DFT-LDA predicts that an AlCa₂F₈(100) slab [C2/m] (8.8 Å film) has a WF of 7.9 eV.
HSE predicts that an AgSbSe₃(100) slab [C2/m] (20.4 Å film) (remark: doubtful: it includes the strain energy of another functional's geometry) has a surface energy γ of 0.3 J/m2.
r²SCAN predicts that a Nb₃Se₄(0001) slab [P6₃/m] (3.4 Å film) has a WF of 4.5 eV.
In experiments on TiRhAs (Pnma), the volume is 14.88 Å³/atom (diffraction). r²SCAN gives TiRhAs [F-43m] a volume per atom of 17 Å³ per atom.
HSE predicts that Nb₁₀Ta [C2/m] has an electronic DOS in a window of about ±0.4 eV centered on the Fermi energy of 1.181 states/eV per atom.
r2SCAN+rVV10 gives a Cu₅Pd₄(110) slab [I4/mmm] (22.6 Å film) a WF of 4.9 eV.
r²SCAN gives AlIr₇ [Immm] a volume per atom of 14 Å³ per atom.
HSEsol predicts that the (110) surface of BaCaAu2 [Fm-3m] (10.7 Å film) (remark: doubtful: it includes the strain energy of another functional's geometry) has a surface energy γ of 0.4 J/m2.
HSE12s predicts that the (110) surface of RhPdZnAl [P4mm] (8.5 Å film) has an electronic DOS in a window of about ±0.2 eV centered on the Fermi energy of 0.284 states/eV per atom.
SevenNet-l3i5 (machine-learned potential) predicts that NbAlSc₂O₇ [Cm] has a volume per atom of 14 Å³ per atom.
PET-OMat-S (machine-learned potential) predicts that Al₅Cu₂Ru₃ [P2/m] has a shear modulus (VRH average) of 90.35 GPa, a Hill-averaged Young's modulus of 228.5 GPa, a highest Γ-point phonon frequency of the simulation cell of 401.7 cm-1, a Poisson's ratio ν_H in the Hill approximation of 0.265, an aggregate compressional wave velocity V_P of 6.352 km s⁻¹ and a transverse acoustic velocity v_T in polycrystalline form of 3.594 km s⁻¹.
GGA-PBEsol predicts that LaSmRh4Si4 [Cmmm] has a volume per atom of 17 Å³ per atom.
r²SCAN gives O_N (site 4 of 4) in Al₂Ga₃InN₆ [Pmm2] (8.33% O) a cell parameter a of 3.211 Å, a b-axis length of 9.710 Å, a length of lattice vector c of 4.547 Å, an average distance from the dopant site to its 4 nearest neighbors of 2.012 Å and a relative variation of the volume per atom of 1.353 %.
SevenNet-l3i5 (machine-learned potential) predicts that SrCa3Cu4 [P3m1] has a bulk modulus K of 24 GPa.
r2SCAN+SOC predicts that HfTiNb6 [Cmmm] has an electronic DOS in a window of about ±0.4 eV centered on the Fermi energy of 1.473 states/eV per atom.
GGA-PBEsol predicts that Sr_Ba (site 1 of 2) in ZnFe₂Ba₃O₉ [P3̄m1] (1 in 6) (remark: doubtful: two programs disagree under PBEsol) has a substitution energy E_sub of -0.2 eV.